r2SCAN+U predicts that tetragonal perovskite PbVO3 (at 300 K) has a lattice thermal conductivity of 11 W/(m K), a lattice thermal conductivity κl in the absence of isotopic disorder of 11 W/(m K), a lattice contribution to the thermal conductivity with 100 nm grains of 6.3 W/(m K), a lattice component of thermal diffusivity of 4.7 mm²/s, a constant-volume heat capacity of 2.41 MJ/(m³ K) and a heat-capacity-weighted anharmonic linewidth (% of frequency) of 1.8. r²SCAN predicts that La4SiO8 (Pnma) (at 300 K) has a κL,a of 1.5 W/(m K), a lattice thermal conductivity κl in the b direction of 2.4 W/(m K) and a c-axis lattice thermal conductivity of 2.7 W/(m K). r²SCAN gives BiPtScO6 (P42nm) (at 300 K) a κL,a of 13 W/(m K), a lattice thermal conductivity κl in the b direction of 13 W/(m K) and a c-axis lattice thermal conductivity of 14 W/(m K). r²SCAN predicts that hexagonal WCo7 (P-6m2) (at 600 K) (remark: metallic, and in good metals electrons carry most of the heat; by PBEsol, their part is 27 W/(m K) at 300 K; the lattice part leaves out scattering by electrons, so may be too high) has a κL,a of 4.1 W/(m K), a lattice thermal conductivity κl in the b direction of 4.1 W/(m K) and a c-axis lattice thermal conductivity of 4.1 W/(m K). r2SCAN+U predicts that rhombohedral FeScIn2O6 (R3) (at 300 K) has a lattice thermal conductivity of 11 W/(m K), a lattice thermal conductivity κl in the absence of isotopic disorder of 11 W/(m K), a lattice contribution to the thermal conductivity with 100 nm grains of 6.0 W/(m K), a lattice component of thermal diffusivity of 4.1 mm²/s, a constant-volume heat capacity of 2.76 MJ/(m³ K) and a heat-capacity-weighted anharmonic linewidth (% of frequency) of 1.9. r²SCAN predicts that wurtzite-derived Zn3MoN4 (at 300 K) has a lattice thermal conductivity of 31 W/(m K), a lattice thermal conductivity κl in the absence of isotopic disorder of 34 W/(m K), a lattice contribution to the thermal conductivity with 100 nm grains of 12 W/(m K), a lattice component of thermal diffusivity of 12 mm²/s, a constant-volume heat capacity of 2.58 MJ/(m³ K) and a heat-capacity-weighted anharmonic linewidth (% of frequency) of 1.1. r²SCAN predicts that tetragonal CaHfV2O8 (I-4m2) (at 600 K) has a lattice thermal conductivity of 2.7 W/(m K), a lattice thermal conductivity κl in the absence of isotopic disorder of 2.7 W/(m K), a lattice contribution to the thermal conductivity with 100 nm grains of 2.4 W/(m K), a lattice component of thermal diffusivity of 0.89 mm²/s, a constant-volume heat capacity of 3.01 MJ/(m³ K) and a heat-capacity-weighted anharmonic linewidth (% of frequency) of 6.4. r²SCAN predicts that orthorhombic Sc2S3 (Fddd) (at 300 K) has a κL,a of 5.3 W/(m K), a lattice thermal conductivity κl in the b direction of 5.2 W/(m K) and a c-axis lattice thermal conductivity of 5.0 W/(m K). r²SCAN predicts that hexagonal Ca3BN3 (P6_3/m) (at 300 K) has a lattice thermal conductivity of 8.4 W/(m K), a lattice thermal conductivity κl in the absence of isotopic disorder of 8.6 W/(m K), a lattice contribution to the thermal conductivity with 100 nm grains of 5.6 W/(m K), a lattice component of thermal diffusivity of 4.0 mm²/s, a constant-volume heat capacity of 2.13 MJ/(m³ K) and a heat-capacity-weighted anharmonic linewidth (% of frequency) of 1.3. r²SCAN gives low-temperature La2WO6 (at 300 K) a κL,a of 0.94 W/(m K), a lattice thermal conductivity κl in the b direction of 0.73 W/(m K) and a c-axis lattice thermal conductivity of 0.90 W/(m K). r²SCAN predicts that monoclinic ordered Ge0.4375Si0.5625 (Pm) (at 600 K) has a lattice thermal conductivity of 17 W/(m K), a lattice thermal conductivity κl in the absence of isotopic disorder of 17 W/(m K), a lattice contribution to the thermal conductivity with 100 nm grains of 5.9 W/(m K), a lattice component of thermal diffusivity of 8.9 mm²/s, a constant-volume heat capacity of 1.87 MJ/(m³ K) and a heat-capacity-weighted anharmonic linewidth (% of frequency) of 0.82. r²SCAN gives X2-Sc2SiO5 (at 300 K) a lattice thermal conductivity of 3.6 W/(m K), a lattice thermal conductivity κl in the absence of isotopic disorder of 3.6 W/(m K), a lattice contribution to the thermal conductivity with 100 nm grains of 2.9 W/(m K), a lattice component of thermal diffusivity of 1.5 mm²/s, a constant-volume heat capacity of 2.45 MJ/(m³ K) and a heat-capacity-weighted anharmonic linewidth (% of frequency) of 2.7. In experiments on Sc2SiO5 (C2/c), the thermal conductivity is 2.41 W/(m K) (polycrystal, 295 K, hot disk). r2SCAN+rVV10 gives monoclinic Ca5MgSe6 (C2/m) (at 300 K) a κL,a of 6.8 W/(m K), a lattice thermal conductivity κl in the b direction of 6.4 W/(m K) and a c-axis lattice thermal conductivity of 6.8 W/(m K). r²SCAN gives tetragonal SrLaAlO4 (I4mm) (at 600 K) a κL,a of 5.1 W/(m K), a lattice thermal conductivity κl in the b direction of 5.1 W/(m K) and a c-axis lattice thermal conductivity of 3.9 W/(m K). r²SCAN predicts that orthorhombic La3NS3 (Pnma) (at 300 K) has a κL,a of 1.3 W/(m K), a lattice thermal conductivity κl in the b direction of 3.6 W/(m K) and a c-axis lattice thermal conductivity of 1.4 W/(m K). r²SCAN predicts that rhombohedral Mg3V2O8 (R-3m) (at 600 K) has a lattice thermal conductivity of 4.7 W/(m K), a lattice thermal conductivity κl in the absence of isotopic disorder of 4.7 W/(m K), a lattice contribution to the thermal conductivity with 100 nm grains of 3.9 W/(m K), a lattice component of thermal diffusivity of 1.4 mm²/s, a constant-volume heat capacity of 3.42 MJ/(m³ K) and a heat-capacity-weighted anharmonic linewidth (% of frequency) of 3.4. r²SCAN predicts that trigonal Ca3Mg2Cu2P4 (P-3m1) (at 300 K) has a κL,a of 6.3 W/(m K), a lattice thermal conductivity κl in the b direction of 6.3 W/(m K) and a c-axis lattice thermal conductivity of 3.6 W/(m K). r²SCAN predicts that SrPdF4 (I4/mcm) (at 300 K) has a lattice thermal conductivity of 5.4 W/(m K), a lattice thermal conductivity κl in the absence of isotopic disorder of 5.4 W/(m K), a lattice contribution to the thermal conductivity with 100 nm grains of 3.6 W/(m K), a lattice component of thermal diffusivity of 2.3 mm²/s, a constant-volume heat capacity of 2.39 MJ/(m³ K) and a heat-capacity-weighted anharmonic linewidth (% of frequency) of 2.8. r2SCAN+U gives rhombohedral La2FeAlO6 (R-3) (at 600 K) a κL,a of 2.1 W/(m K), a lattice thermal conductivity κl in the b direction of 2.1 W/(m K) and a c-axis lattice thermal conductivity of 2.3 W/(m K). r²SCAN predicts that rhombohedral Ba3CaPdO6 (R-3c) (at 300 K) has a lattice thermal conductivity of 5.3 W/(m K), a lattice thermal conductivity κl in the absence of isotopic disorder of 5.4 W/(m K), a lattice contribution to the thermal conductivity with 100 nm grains of 3.6 W/(m K), a lattice component of thermal diffusivity of 2.4 mm²/s, a constant-volume heat capacity of 2.18 MJ/(m³ K) and a heat-capacity-weighted anharmonic linewidth (% of frequency) of 1.6. r²SCAN predicts that orthorhombic BaLaON (Pca2_1) (at 600 K) has a lattice thermal conductivity of 2.8 W/(m K), a lattice thermal conductivity κl in the absence of isotopic disorder of 2.8 W/(m K), a lattice contribution to the thermal conductivity with 100 nm grains of 2.3 W/(m K), a lattice component of thermal diffusivity of 1.6 mm²/s, a constant-volume heat capacity of 1.72 MJ/(m³ K) and a heat-capacity-weighted anharmonic linewidth (% of frequency) of 7.3. r2SCAN+U predicts that Ca3Mn2Ge3O12 (I41/a) (at 300 K) has a lattice thermal conductivity of 3.1 W/(m K), a lattice thermal conductivity κl in the absence of isotopic disorder of 3.1 W/(m K), a lattice contribution to the thermal conductivity with 100 nm grains of 2.4 W/(m K), a lattice component of thermal diffusivity of 1.2 mm²/s, a constant-volume heat capacity of 2.65 MJ/(m³ K) and a heat-capacity-weighted anharmonic linewidth (% of frequency) of 2.1. r²SCAN predicts that tetragonal Zn2SnGeAs4 (I-4) (at 300 K) has a lattice thermal conductivity of 16 W/(m K), a lattice thermal conductivity κl in the absence of isotopic disorder of 16 W/(m K), a lattice contribution to the thermal conductivity with 100 nm grains of 6.2 W/(m K), a lattice component of thermal diffusivity of 9.6 mm²/s, a constant-volume heat capacity of 1.63 MJ/(m³ K) and a heat-capacity-weighted anharmonic linewidth (% of frequency) of 0.86. r2SCAN+rVV10 gives orthorhombic Ho2Se3 (Fddd) (at 600 K) a lattice thermal conductivity of 1.5 W/(m K), a lattice thermal conductivity κl in the absence of isotopic disorder of 1.5 W/(m K), a lattice contribution to the thermal conductivity with 100 nm grains of 1.0 W/(m K), a lattice component of thermal diffusivity of 0.99 mm²/s, a constant-volume heat capacity of 1.47 MJ/(m³ K) and a heat-capacity-weighted anharmonic linewidth (% of frequency) of 2.5. r2SCAN+rVV10 predicts that tetragonal ZnBeTe2 (P-4m2) (at 300 K) has a lattice thermal conductivity of 21 W/(m K), a lattice thermal conductivity κl in the absence of isotopic disorder of 23 W/(m K), a lattice contribution to the thermal conductivity with 100 nm grains of 9.3 W/(m K), a lattice component of thermal diffusivity of 14 mm²/s, a constant-volume heat capacity of 1.49 MJ/(m³ K) and a heat-capacity-weighted anharmonic linewidth (% of frequency) of 0.50. r2SCAN+rVV10 gives rhombohedral ordered In0.5Al0.5Sb (R3m) (at 300 K) a κL,a of 18 W/(m K), a lattice thermal conductivity κl in the b direction of 18 W/(m K) and a c-axis lattice thermal conductivity of 13 W/(m K). r²SCAN predicts that LiMgVO4 (Cmcm) (at 300 K) has a κL,a of 8.1 W/(m K), a lattice thermal conductivity κl in the b direction of 7.8 W/(m K) and a c-axis lattice thermal conductivity of 8.9 W/(m K). r²SCAN predicts that orthorhombic Ga5P3Se3 (Pmm2) (at 600 K) has a κL,a of 7.5 W/(m K), a lattice thermal conductivity κl in the b direction of 3.6 W/(m K) and a c-axis lattice thermal conductivity of 4.5 W/(m K). r²SCAN predicts that Cd2GeP4 (Pnma) (at 600 K) has a κL,a of 1.5 W/(m K), a lattice thermal conductivity κl in the b direction of 3.2 W/(m K) and a c-axis lattice thermal conductivity of 2.0 W/(m K). r2SCAN+rVV10 gives rhombohedral ordered ZnTe0.5Se0.5 (R3m) (at 600 K) a κL,a of 5.3 W/(m K), a lattice thermal conductivity κl in the b direction of 5.3 W/(m K) and a c-axis lattice thermal conductivity of 5.0 W/(m K). r²SCAN gives trigonal SrZrTeO6 (P312) (at 300 K) a lattice thermal conductivity of 5.2 W/(m K), a lattice thermal conductivity κl in the absence of isotopic disorder of 5.2 W/(m K), a lattice contribution to the thermal conductivity with 100 nm grains of 3.7 W/(m K), a lattice component of thermal diffusivity of 2.5 mm²/s, a constant-volume heat capacity of 2.10 MJ/(m³ K) and a heat-capacity-weighted anharmonic linewidth (% of frequency) of 1.5. r²SCAN gives rhombohedral Ba3(AsO4)2 (R-3m) (at 300 K) a κL,a of 1.3 W/(m K), a lattice thermal conductivity κl in the b direction of 1.3 W/(m K) and a c-axis lattice thermal conductivity of 1.6 W/(m K).